formula	space group	case	theory	remark	volume per atom [Å^3/atom]	measured
Co3GeNiSi3	R3	-	DFT-PBEsol	-	11	-
Cd6SSe5	Cm	-	PET-OMAD-S+D3(BJ) (machine-learned potential)	-	27	-
SnSi2Ge3	Cm	-	RPBE	-	25	-
MoS2Se2W	P-6m2	-1.2% biaxial strain in the (0001) plane	rev-vdW-DF2	-	19	-
CuMg2	P6_222	+2% uniaxial strain along [1-100]	PET-MAD-S 1.6 (machine-learned potential)	-	18	unstrained CuMg2 (Fddd): volume = 18.22 Å³/atom (diffraction)
GaBP2	P-4m2	-2% biaxial strain in the (001) plane	PET-MAD-S 1.6 (machine-learned potential)	-	15	-
CGe3Si3Sn	Pm	+1% biaxial strain in the (001) plane	GFN1-xTB (tight binding)	-	20	-
CrMoN2	Pnnm	-	DFT (LDA)	doubtful: the cells may differ in a second way, such as a distortion that only some of them made, so their differences needn't come from the stated change	9	-
Mg5S5SeZn	P2	-	DFT (LDA)	-	22	-
C4Nb3Ta	Cmmm	-1% biaxial strain in the (001) plane	MACE-MPA-0 (machine-learned potential)	-	11	-
NbSbTe4	Imma	-	DFT (r2SCAN)	-	33	-
NbS2	P-3m1	+1% biaxial strain in the (0001) plane	GFN1-xTB (tight binding)	-	16	-
Ru9Rh	P-6m2	-	DFT-PBEsol	-	13	-
SiSn	Fmmm	-3.6% biaxial strain in the (010) plane	PET-OMat-S (machine-learned potential)	-	28	-
PbZnSe2	R-3m	-2.4% biaxial strain in the (0001) plane	SevenNet-l3i5 (machine-learned potential)	-	24	-
Cd5Mg3Te8	Cm	-	PET-OMAD-S (machine-learned potential)	-	34	-
Cd3MgSe7Zn3	R3m	+1.5% biaxial strain in the (0001) plane	PET-OMat-S (machine-learned potential)	-	27	-
PbS2Sn	R-3m	-	DFT-PBE	-	26	-
Si3GeSn2	Imm2	-	DFT-PBEsol	-	25	-
Cs2BrI	P4/mmm	-	DFT-PBE	-	47	-
BeHg2Te4Zn	Pmm2	-	DFT-PBEsol	-	29	-
Mg2O3Zn	Immm	-	DFT-PBEsol	-	10	-
B2NP	P3m1	-	PBE+D3(BJ)	-	10	-
Pb2SeTe	R-3m	-	DFT-PBEsol	-	31	-